{"compound": "MoNi", "space_group": "R-3m, rhombohedral", "method": "EAM (force field)", "lowest optical phonon at the zone centre (negative if imaginary) [cm⁻¹]": 93.30}
{"compound": "ordered InP0.5Sb0.5", "space_group": "P4/mmm, tetragonal", "method": "PET-MAD-S 1.6 (machine-learned potential)", "elastic constant C44 [GPa]": 26.61, "Poisson's ratio (Hill average)": 0.272, "longitudinal speed of sound in a polycrystal [km/s]": 4.158, "transverse speed of sound in a polycrystal [km/s]": 2.326, "elastic Debye temperature [K]": 265.0}
{"compound": "Pb2MgSe2Te", "space_group": "P-3m1, trigonal", "system": "+2.4% uniaxial strain along [0001]", "method": "DFT (r2SCAN)", "computed band gap [eV]": 0.58}
{"compound": "BiSb3SeTe5", "space_group": "R3m, rhombohedral", "method": "PBE+D3(BJ)", "formation energy [eV per atom]": -0.17}
{"compound": "BaNi2As2", "space_group": "C2/m, monoclinic", "system": "+2.4% biaxial strain in the (001) plane", "method": "DFT-PBE", "density of states within about 0.2 eV of the Fermi level [states/eV per atom]": 0.714}
{"compound": "rhombohedral MoS2", "system": "at 2 GPa", "method": "GW (G₀W₀@PBEsol)", "computed smallest direct gap [eV]": 2.312}
{"compound": "NiFe", "space_group": "P4mm", "method": "DFT (r2SCAN)", "density of states within about 0.2 eV of the Fermi level [states/eV per atom]": 0.739, "spin polarisation near the Fermi level [%]": -61.34, "largest spin moment on one atom [μB]": 3.108, "lab value": "Fe0.5Ni0.5 (alloy, Fm-3m): ordered moment = 2.6 μB (for Fe, neutron diffraction and magnetometry)"}
{"compound": "Ga2B2AsPSb2", "space_group": "Pm, monoclinic", "method": "PET-OMat-S+D3(BJ) (machine-learned potential)", "shear modulus (Hill average) [GPa]": 42.19, "Young's modulus (Hill average) [GPa]": 107.7, "Poisson's ratio (Hill average)": 0.276, "Vickers hardness (empirical estimate) [GPa]": 6.371, "longitudinal speed of sound in a polycrystal [km/s]": 5.035, "transverse speed of sound in a polycrystal [km/s]": 2.802}
{"compound": "Al8C3Ge3", "space_group": "C2/m", "method": "DFT (r2SCAN)", "density of states within about 0.4 eV of the Fermi level [states/eV per atom]": 0.194}
{"compound": "A15 Nb3Sb", "method": "DFT-PBEsol", "volume [Å³ per atom]": 18.0, "lab value": "volume = 18.24 Å³/atom (diffraction)"}
{"compound": "VRu2O6", "space_group": "C2/c, monoclinic", "method": "DFT (r2SCAN)", "magnetic moment [μB per atom]": 0.16}
{"compound": "In2PAs", "space_group": "P-4m2", "system": "+1.5% uniaxial strain along [001]", "method": "DFT-PBEsol", "lattice constant a [Å]": 4.211, "lattice constant c [Å]": 6.070, "density [g/cm³]": 5.177, "mean distance to the nearest neighbour [Å]": 2.581, "shortest distance from As to its first shell of neighbours [Å]": 2.625, "longest distance from As to its first shell of neighbours [Å]": 2.625}
{"compound": "Sb4S4BrI3", "space_group": "Pm", "method": "GW (G₀W₀@PBE)", "remark": "doubtful: the step to a band edge, which was taken from another method's bands, may not hold here", "computed smallest direct gap [eV]": 2.163}
{"compound": "SrPtSb", "space_group": "P-6m2, hexagonal", "system": "+1.5% biaxial strain in the (0001) plane", "method": "PET-OMat-S (machine-learned potential)", "energy relative to the unstrained cell [meV/atom]": 5.925, "mean in-plane stress, positive in tension [GPa]": 2.383}
{"compound": "ordered Sn0.5Si0.5O2", "space_group": "Pc, monoclinic", "system": "+3% biaxial strain in the (001) plane", "method": "DFT (r2SCAN)", "lattice constant a [Å]": 5.393, "lattice constant b [Å]": 5.462, "lattice constant c [Å]": 9.078, "density [g/cm³]": 3.250, "mean distance to the nearest neighbour [Å]": 1.677, "shortest distance from O to its first shell of neighbours [Å]": 1.624}
{"compound": "rhombohedral Sb", "method": "WC", "volume [Å³ per atom]": 30.4, "lab value": "volume = 30.14 Å³/atom (diffraction)"}